When the barium magnesium oxide Ba₃MgO₄ [Cmmm] is calculated with DSH, the calculated bandgap energy is 4.5 eV.
When RbNaZnF6 [P312] is calculated with r2SCAN+SOC (remark: doubtful: a missing or small moment may come from starting with too little spin, or none), the calculated bandgap energy is 0.0 eV.
We ran r2SCAN on Rb₂HfBrI₅ [I4mm] (lattice fixed to that of Cs₂HfBrI₅) (remark: without LO-TO splitting) and found that its highest-frequency Γ mode without LO–TO splitting is 191 cm⁻¹.
When Ba3GeSn2O9 [P-3m1] is calculated with optB86b-vdW (remark: doubtful: it includes the strain energy of another functional's geometry), the heat of formation is -2.4 eV per atom.
When intermetallic Ta₂Co [I4/mcm] is calculated with HSE06 (remark: without LO-TO splitting), the highest-frequency Γ mode without LO–TO splitting is 327 cm⁻¹.
When ZrRu2Sn [Fm-3m] (+1% biaxial strain in the (001) plane, other dimensions held) is calculated with MACE-MPA-0 (machine-learned potential), the minimum optical phonon frequency ω_min at the Γ point (imaginary modes negative) is 185.2 cm⁻¹.
When Zn2SiO4 [I-42m] is calculated with HSE06, the calculated bandgap energy is 4.6 eV. As measured, Zn2SiO4 (willemite, R-3) has a band gap of 5.4 eV.
When In₂Al₂PSb₃ [R3m] is calculated with PBEsol, the single-crystal elastic constant C33 is 102.5 GPa, the single-crystal elastic constant C44 is 22.00 GPa, the ν (Hill average) is 0.298, the empirical-model Hv is 3.651 GPa, the polycrystalline longitudinal elastic wave velocity vl is 4.181 km/s and the polycrystalline shear wave velocity is 2.244 km/s.
When MgSnP₂O₈ [C2/m] is calculated with PBEsol, the bulk modulus B is 83 GPa.
When Ba2Cu [I4/mmm] is calculated with MACE-MPA-0 (machine-learned potential), the heat of formation is 0.0 eV per atom.
We ran RS-DDH on the mercury platinum chloride HgPtCl₆ [C2/m] (ε = +3% along [001], all other strain components zero) and found that its calculated bandgap energy is 3.2 eV.
When B5P2As2Sb [R3m] is calculated with r2SCAN, the length of lattice vector a is 3.384 Å, the cell parameter along the c axis is 41.50 Å, the mass density is 4.690 g cm⁻³ and the mean nearest-neighbor separation is 2.021 Å.
When rock-salt ZnO [Fm-3m] (+0.5% uniaxial strain along [001]) is calculated with HSE06, the V/N is 10 A^3/atom. As measured, unstrained ZnO (P63mc) has a volume of 11.80 Å³/atom (diffraction).
We ran WC on CaMgZnAl [F-43m] (at 1.5 GPa) and found that its DOS near EF (about ±0.2 eV) is 0.306 states/eV per atom and its average Fermi velocity is 9.200 10⁵ m/s.
When MgCd₄SeTe₄ [Imm2] is calculated with r2SCAN, the minimum optical phonon frequency ω_min at the Γ point (imaginary modes negative) is 30.35 cm⁻¹.
When intermetallic OsGaAl [I4mm] is calculated with r2SCAN, the length of lattice vector a is 3.180 Å, the cell parameter along the c axis is 8.224 Å, the mass density is 11.46 g cm⁻³ and the mean nearest-neighbor separation is 2.618 Å.
When KAlSeTe [I2₁2₁2₁] is calculated with PET-MAD-S 1.6 (machine-learned potential), the bulk modulus B is 24 GPa.
We ran AM05 on Cs₂SiCl₆ [Fm3̄m] (remark: without LO-TO splitting) and found that its highest-frequency Γ mode without LO–TO splitting is 408 cm⁻¹.
When Hf₂SSeTe₂ [Imm2] is calculated with HSE06, the calculated bandgap energy is 0.0 eV.
We ran HSE06 on V5WC3 [P3m1] and found that its DOS near EF (about ±0.2 eV) is 0.419 states/eV per atom.
We ran r2SCAN on Zr₂N₂O [I4/mmm] (+1.6% (001) biaxial strain, out-of-plane dimension fixed) and found that its calculated Eg (direct) is 2.283 eV.
When In₂Al₂P₃Bi [Amm2] is calculated with r2SCAN, the direction-averaged hole mass mh (harmonic mean) is 0.151 mₑ.
We ran DD-PBE0 on ordered Sc₀.₅Al₀.₅N [P3m1] and found that its calculated bandgap energy is 4.5 eV.
When CaZnSi [Cmcm] is calculated with LDA, the DOS near EF (about ±0.4 eV) is 0.295 states/eV per atom.